Within G0W0@r2SCAN, Pd₅Si₃ [Pbam] (start: r²SCAN) is found to have a G0W0 electron lifetime at 2 eV of 8.6 fs, an electron λ_inel (2 eV, G₀W₀) of 4.6 nm, a G0W0 hole lifetime at 2 eV of 9.0 fs, a hole λ_inel (2 eV, G₀W₀) of 2.0 nm and an electron λ_inel (5 eV, G₀W₀) of 1.6 nm.

Within r2SCAN+rVV10, AlGaLiAsTe₂ [Cmc2₁] is found to have a volume of 26.9 Å3/atom.

the (211) O₂NbF₆ surface [Immm] was studied in r2SCAN+rVV10 (remark: perhaps lowered by a distortion), where its γ_surf equals 0.12 J/m².

Within r2SCAN with the gap of HSE06, with independent particles, InN [P4₂/mnm] is found to have a film extinction coefficient at 193 nm of 1.14 and an index of refraction of the film at 193 nm of 2.01.

Within r2SCAN, Pa3Tc2CoSn3 [P-62m] is found to have a magnetization M of 0.00 μ_B/atom.

Within r2SCAN+rVV10, BeLiSb [F-43m] is found to have a magnetization M of 0.00 μ_B/atom.

Within r2SCAN, SbF3 [Pm-3m] is found to have a magnetization M of 0.00 μ_B/atom.

Within r2SCAN, Ga₂Zr [Cmmm] is found to have a room-temperature resistivity of 20.5 micro-ohm cm.

In₂CuLiTe₄ [I-42m] was studied in DD-r2SCANH with spin-orbit coupling, where its DD-r2SCANH minimum direct gap minus fundamental gap equals 0.00 eV.

Within TASK, WAs2Te2 [R3m] is found to have a theoretical difference between the minimum direct gap and the fundamental gap with the TASK functional of 0.22 eV.

Within r2SCAN, ordered TiGe₀.₅Si₁.₅ [C222₁] is found to have a shear modulus of 115 GPa and a modulus of elasticity of 271 GPa.

Within r2SCAN, SnSr₃S₄ [R3m] is found to have a theoretical energy gap of 1.37 eV.

ScTeBr [Pmmn] (carriers: electrons) was studied in a thermal average over PBEsol's bands (fitted to HSE06's, with spin-orbit coupling), where its HSE06 conductivity effective mass of electrons equals 1.081 m_e.

alpha-MoHg₂O₄ was studied in r2SCAN, where its E_form equals -1.38 eV/atom.

Cu2BeGeS4 [I-42m] was studied in Boltzmann equation in r2SCAN, where its relative coherence contribution to the lattice thermal conductivity at 300 K (BTE, r2SCAN) equals 1.61 %, its κph anisotropy ratio (max/min, 300 K, r2SCAN-BTE) equals 1.10, its lattice thermal conductivity along the least conductive direction at 300 K (BTE, r2SCAN) equals 8.62 W m-1 K-1, its average relative linewidth ⟨Γ/ω⟩ at 300 K from the r2SCAN phonon Boltzmann equation equals 2.06 % and its κl,avg (300 K, phonon BTE, r2SCAN) equals 9.20 W m-1 K-1.

Within r2SCAN, YGaAlN3 [Cc] is found to have a static relative permittivity of 12.8.

RuTcSc₂ [Fm-3m] was studied in r2SCAN, where its Allen-Dynes logarithmic average frequency ωln calculated with the r2SCAN functional equals 13.6 meV, its clean-limit London penetration depth (r2SCAN) equals 35 nm, its clean-limit coherence length equals 62 nm, its r2SCAN superconducting gap anisotropy on the Fermi surface equals 34 % and its λ⟨ω²⟩ (r2SCAN) equals 214 meV².

Within r2SCAN+rVV10, GaInTl₂Te₄ [P4₂/mcm] is found to have a shear modulus of 16 GPa and a modulus of elasticity of 41 GPa.

CoCaGe [P4/nmm] (double counting: fixed, bands: r2scan, kelvin: 600, wavelength: 5000) was studied in r2SCAN+DMFT at 600 K with a fixed double counting, paramagnetic, from the conductivity under 0.5 eV, where its DMFT plasma frequency from the optical conductivity below 0.5 eV equals 3.35 eV.

Within r2SCAN+rVV10, Li3ScTiV3Co5Ge5 [Imm2] is found to have a crystal density of 6.29 g/cc, a signed distance to the hull of all other phases (positive above) of 137 meV per atom, an atomisation energy per atom of 4.44 eV/atom and a N(EF) of 0.10 per eV per atom.

the (331) SnAuLi₂ surface [F-43m] was studied in r2SCAN, where its γ_surf equals 0.74 J/m².

HfScCN [P4/mmm] was studied in r2SCAN, where its volume equals 12.0 Å3/atom.

Within r2SCAN+rVV10, BaSe₂ [I4/mcm] is found to have a volume of 31.1 Å3/atom. In the lab, BaSe2 (C2/c) shows a volume of 33.10 Å³/atom (diffraction).

Within r2SCAN, ZnLa₃N₂ [P6₃/mmc] (wavelength: 633, thickness: 10) is found to have a minimum principal-axis plasma energy ħω_p,min of 0.87 eV, an ωp,mid/ωp,max (principal values) of 0.89, a R at 633 nm of 27 %, a plasmonic quality factor −ε1/ε2 at 633 nm of 0.00, a L* colour parameter of 60 and an a* of 0.00.